Simulation summary

We ran DFT-r2SCAN on trigonal ordered Mg$_{0.5}$Zn$_{0.5}$S$_{0.75}$Te$_{0.25}$ [P3m1] (under 6 GPa pressure) (remark: without LO-TO splitting) and found that its highest zone-center phonon is 447 cm⁻¹.

When trigonal SnGe$_5$ [P3m1] (under 4.5 GPa pressure) is calculated with DFT-PBEsol (remark: without LO-TO splitting), the highest zone-center phonon is 293 cm⁻¹.

We ran DFT-HSE06 on tetragonal Ta$_4$Au [I4/m] (remark: without LO-TO splitting) and found that its highest zone-center phonon is 185 cm⁻¹.

When tetragonal H [I4/mmm] (under 3 GPa pressure) is calculated with rVV10 (remark: without LO-TO splitting), the highest zone-center phonon is 4403 cm⁻¹. Measurements on H2 (P63/mmc) at ambient pressure find a highest zone-centre phonon of 4150 cm⁻¹ (coherent Raman spectroscopy of the Q1(0) vibron).

When tetragonal ScPt$_2$Si$_2$ [I4/mmm] (lattice fixed to that of ScNi$_2$Si$_2$) is calculated with DFT-PBEsol (remark: without LO-TO splitting), the highest zone-center phonon is 764 cm⁻¹.

When Li2TlPO4 [I-42m] (-1.5% uniaxial strain along [100]) is calculated with DFT-PBEsol (remark: without LO-TO splitting), the highest zone-center phonon is 957 cm⁻¹.

When rhombohedral MgAl$_2$Te$_4$ [R$\bar{3}$m] is calculated with rev-vdW-DF2 (remark: without LO-TO splitting), the highest zone-center phonon is 390 cm⁻¹.

We ran DFT-PBEsol on trigonal Mg$_2$SiO$_4$ [P$\bar{3}$m1] (+3.6% axial strain along [11$\bar{2}$0] at fixed cross-section) (remark: without LO-TO splitting) and found that its highest zone-center phonon is 941 cm⁻¹. In the lab, unstrained Mg2SiO4 (spinel, Fd-3m) shows a highest zone-centre phonon of 837 cm⁻¹ (powder, micro-Raman).

We ran DFT-HSE06 on tetragonal V$_2$In [I4/mmm] ((001) biaxial strain, ε = -1%) (remark: without LO-TO splitting) and found that its highest zone-center phonon is 330 cm⁻¹.

We ran MACE-MPA-0 (machine-learned potential) on cubic Sr$_2$RuAlO$_6$ [Fm$\bar{3}$m] ((001) biaxial strain, ε = +1.5%) (remark: not the ground state; without LO-TO splitting) and found that its highest zone-center phonon is 720 cm⁻¹.

When tetragonal CaIr$_2$SiGe [I4mm] is calculated with DFT-r2SCAN (remark: without LO-TO splitting), the highest zone-center phonon is 407 cm⁻¹.

When hexagonal Ti$_2$InC [P6$_3$/mmc] (uniaxial [0001] strain of -0.75%) is calculated with DFT-PBEsol (remark: without LO-TO splitting), the highest zone-center phonon is 651 cm⁻¹.